titanium(II) bromide [P-3m1] was studied in PBE0, where its computed minimum direct band gap equals 3.64 eV.

Within HSE06 with spin-orbit coupling, Cu2BaGeS4 [P3_121] (on the r2SCAN structure) is found to have a computed minimum direct band gap of 2.38 eV. As measured, it has a band gap of 2.49 eV (UV-vis diffuse reflectance).

Cs2CuCl4 [Pnma] was studied in PBE0, where its computed minimum direct band gap equals 3.47 eV.

Within HSEsol, Sn2Ga2S5 [Pna2_1] is found to have a computed minimum direct band gap of 2.19 eV.

CaFe2O4-type strontium indium oxide was studied in r2SCANh, where its computed minimum direct band gap equals 3.50 eV. As measured, it has a band gap of 3.6 eV (tunnel structure).

aluminium nitride (on the r2SCAN structure) was studied in DD-r2SCANH, where its computed minimum direct band gap equals 6.65 eV. When it is measured, the band gap is 6.28 eV (hexagonal, 0 K).

vanadyl molybdate [P4/n] (on the r2SCAN+U+rVV10 structure) was studied in PBE0, where its computed minimum direct band gap equals 3.95 eV. In experiments on VMoO5 (P4/n), the optical gap is 0.9 eV (direct allowed extrapolation, lower of two edges, photoacoustic spectroscopy).

YGG [Ia-3d] was studied in GGA-PBE, where its computed minimum direct band gap equals 3.36 eV. In experiments on it, the optical gap is 5.93 eV (8 K, host exciton peak).